Computed values

Crystal, Space group, System, expt., Functional, Remark, Result
wurtzite CdS, P63mc, +1% uniaxial strain along [11-20], unstrained CdS (P63mc): band gap = 2.53 eV (298 K), DFT-LDA, -, calculated band gap Eg 0.8 eV
rhombohedral GaNi₂La, "R3̄m, No. 166", in the unit cell of LaNi₂Si, -, GGA-PBEsol, -, mean carrier speed at the Fermi energy 4.099 10⁵ m/s; direction-averaged ωp 4.965 eV; Drude plasma frequency for light polarized in the basal plane 5.393 eV; free-carrier plasma energy in the c direction 3.974 eV; mean ρ0 × λ over crystal directions 9.972 10⁻¹⁶ Ω m²; resistivity–mean free path product in the basal plane 8.582 10⁻¹⁶ Ω m²
monoclinic WF₃, "C2/m, No. 12", +0.8% (001) biaxial strain, -, r2SCAN+rVV10, -, d_max from W to its first coordination shell 2.059 Å; strain perpendicular to the (001) plane -0.438 %
rhombohedral Cu₃Mg₂Ge, "R3̄m, No. 166", -, -, PET-OMat-S (machine-learned potential), -, elastic stiffness coefficient c44 44.67 GPa; isotropic Poisson ratio (VRH) 0.271; isotropic aggregate VP 5.107 km/s; polycrystalline shear wave velocity 2.864 km/s; Debye temperature from elastic constants 384.7 K
cubic FeLuBa₂O₆, "Fm3̄m, No. 225", -, -, HSE, not the ground state, E_f -2.5 eV atom⁻¹
tetragonal PdRuTi₄, "P4/mmm, No. 123", "-3% (001) biaxial strain, out-of-plane dimension fixed", -, MS-PBEl, -, strain energy 39.03 meV per atom; average in-plane stress (tensile positive) -12.86 GPa
hexagonal Co₆SiGe₂, "P6̄2m, No. 189", -, -, r²SCAN, -, net magnetization 0.8 Bohr magnetons per atom
rhombohedral K₃Rb₃TeS₂Se₃, "R3, No. 146", under uniaxial strain of +1.5% in the [11̄00] direction, -, r²SCAN, without LO-TO splitting, highest Γ-point phonon frequency 359 cm^-1
WO2, Fm-3m, "+1% biaxial strain in the (001) plane, other dimensions held", -, r²SCAN, without LO-TO splitting, highest Γ-point phonon frequency 546 cm^-1
orthorhombic Nb₃ZrC₄, "Pmmm, No. 47", -, -, HSEsol, -, average DOS within approximately ±0.2 eV of the Fermi level 0.283 states/eV per atom
monoclinic PdS₂Cl₂, "C2/m, No. 12", -, -, PBEsol+DMFT, -, maximum PM-phase persistent d-shell moment 0.024 μB; largest unscreened (instantaneous) d-shell local moment 0.969 μB; quasi-particle mass in units of the bare band mass 1.027
CoSi, Pnma, +1.2% biaxial strain in the (001) plane, -, GGA-PBEsol, -, volume per atom 11 A^3/atom
ScPt2, I4/mmm, -, -, BLYP, -, average DOS within approximately ±0.2 eV of the Fermi level 0.696 states/eV per atom; mean carrier speed at the Fermi energy 3.223 10⁵ m/s
cubic spinel In₂CdO₄, -, +1.2% (111) biaxial strain, unstrained In2CdO4 (Fd-3m): volume = 13.75 Å³/atom (diffraction), SOGGA11, -, volume per atom 15 A^3/atom
tetragonal CdGeN₂, "I4̄2d, No. 122", -, -, SevenNet-l3i5 (machine-learned potential), -, volume per atom 14 A^3/atom
ZnTe, I4/m, -, "ZnTe (F-43m): formation enthalpy = -119.3 kJ/mol, or -0.6182 eV/atom (298 K)", vdW-DF3-opt2, -, E_f -0.2 eV atom⁻¹
hexagonal LaCsO₂, "P6₃/mmc, No. 194", -, -, r²SCAN, -, E_f -2.9 eV atom⁻¹
BeInAlSe3S, P1, -, -, r2SCAN+rVV10, -, volume per atom 23 A^3/atom
tetragonal CaCs₂Cl₂I₂, "I4/mmm, No. 139", -, -, GGA-PBEsol, doubtful, hole effective mass (harmonic mean over directions) 1.122 m0
half-Heusler ScAuSn, F-43m, "-3% uniaxial strain along [001], other dimensions held", -, GGA-PBEsol, doubtful: the gap is so narrow that the bands may be crossed or inverted, calculated Eg (direct) 1.367 eV
β-V2O5, P21/m, -2.4% biaxial strain in the (001) plane, unstrained V2O5 (Pmmn): band gap = 2.17 eV, HSE06+D3(BJ), -, calculated band gap Eg 3.2 eV
WV3N4, P3m1, -, -, HISS+SOC, -, average DOS within approximately ±0.2 eV of the Fermi level 0.264 states/eV per atom
cubic NiYSb, "F4̄3m, No. 216", -3.6% (001) biaxial strain, unstrained NiYSb (F-43m): volume = 20.96 Å³/atom (diffraction), PET-MAD-S 1.6+D3(BJ) (machine-learned potential), -, volume per atom 20 A^3/atom
In2MnCdF6, Fm-3m, -, -, HSE, not the ground state, volume per atom 17 A^3/atom